Simulation summary

When monoclinic MgGa2Te4 in No. 7 is calculated with r²SCAN+rVV10, the computed energy band gap is 1.65 eV.

When orthorhombic NdCoGa in No. 62 is calculated with DFT (PBE) (remark: 4f levels left out), the computed energy band gap is 0.00 eV.

When hexagonal SrPtAs in No. 194 is calculated with r²SCAN+rVV10, the computed energy band gap is 0.00 eV. When it is measured, the band gap is 0 eV (a metal, no gap).

We ran HSE06 hybrid DFT on cubic Tl3AsI6 in No. 225 and found that its computed energy band gap is 0.70 eV.

We ran HSE06 hybrid DFT on tetragonal TlNi2S2 in No. 139 and found that its computed energy band gap is 0.00 eV. Experiment gives it a band gap of 0 eV (ThCr2Si2-type tetragonal, metallic, no gap).

We ran r2SCAN meta-GGA on Cs2Li2Pb5 in Amm2 and found that its computed energy band gap is 0.00 eV.

We ran DFT (PBE) on orthorhombic CaNiAl2 in No. 63 and found that its computed energy band gap is 0.00 eV.

We ran HSE06 hybrid DFT on LiGaS2 in I-42d and found that its computed energy band gap is 4.27 eV. As measured, LiGaS2 (Pna21) has a band gap of 3.93 eV (300 K, optical absorption).

We ran HSE06 hybrid DFT on rhombohedral Zn2Mo3O8 in No. 160 and found that its computed energy band gap is 2.54 eV. Experimentally, Zn2Mo3O8 (P63mc) has a band gap of 1.9 eV.

When trigonal potassium aluminum sulfate in No. 164 is calculated with r2SCAN meta-GGA, the computed energy band gap is 6.57 eV.

When Cu2SO4 in Fddd is calculated with HSE06 hybrid DFT, the computed energy band gap is 3.07 eV.

We ran HSE06 hybrid DFT on β-zirconium nitride bromide and found that its computed energy band gap is 2.43 eV.

When trigonal MgNi11H6 in No. 157 is calculated with DFT (PBE), the computed energy band gap is 0.00 eV.

When tetragonal NaInTe2 in No. 140 is calculated with DD-r²SCANH with spin-orbit coupling, the computed energy band gap is 1.46 eV.

We ran r2SCAN meta-GGA on hexagonal Mg2Ni in P6222 (no spin) and found that its computed energy band gap is 0.00 eV.

We ran HSE06 hybrid DFT on La3ThO5N in Pm and found that its computed energy band gap is 3.90 eV.

When triclinic Fe2(O2)(P2O7) in No. 2 is calculated with r²SCAN+U, the computed energy band gap is 2.60 eV.

When triclinic BiB3S4Cl in No. 2 is calculated with r²SCAN+rVV10, the computed energy band gap is 0.61 eV.

When KPrO2 in R-3m is calculated with HSE06 hybrid DFT (remark: 4f levels left out), the computed energy band gap is 5.08 eV.

When tetragonal KCrOF4 in No. 79 is calculated with r²SCAN+U, the computed energy band gap is 2.55 eV.

We ran r2SCAN meta-GGA on ilmenite-type magnesium titanate and found that its computed energy band gap is 4.06 eV. Experiment gives MgTiO3 (R-3) a band gap of 3.7 eV (298 K).

We ran r2SCAN meta-GGA on Ti2Ta2AlC3 MAX phase and found that its computed energy band gap is 0.00 eV.

We ran r²SCAN0 on Ba3Sc2O5Cl2 in I4/mmm and found that its computed energy band gap is 6.24 eV.

When tetragonal KAlSiS4 in No. 82 is calculated with DD-RSH-CAM, the computed energy band gap is 6.06 eV.

When Sr5Cu2F12 in C2/m is calculated with HSE06 hybrid DFT, the computed energy band gap is 2.94 eV.

We ran HSE06 hybrid DFT on trigonal cesium tungstate in No. 164 and found that its computed energy band gap is 6.17 eV.

When orthorhombic Li2BeTiO4 in No. 20 is calculated with r2SCAN meta-GGA, the computed energy band gap is 5.13 eV.

When orthorhombic TlMn2OF5 in No. 23 is calculated with r²SCAN+U, the computed energy band gap is 1.33 eV.

When tetragonal Rb2LiLuSb2 in No. 115 (start: r²SCAN) is calculated with GW (G₀W₀@r²SCAN), the computed energy band gap is 2.58 eV.

When rhombohedral Bi8Te9 in No. 166 is calculated with DFT (PBE), the computed energy band gap is 0.00 eV.

When hexagonal BaZnOTe in No. 186 is calculated with HSEsol, the computed energy band gap is 2.98 eV.

When orthorhombic Ta2Ni2SiP in No. 26 is calculated with DFT (PBE), the computed energy band gap is 0.00 eV.